Simulation summary

In3Se2S in Cm / PET-MAD-S 1.6+D3(BJ) (machine-learned potential) / volume 28.3 Å³ per atom
scandium aluminate in R3c / r2SCAN+rVV10 / volume 9.7 Å³ per atom [observed: ScAlO3 (Pnma): volume = 9.30 Å³/atom (diffraction)]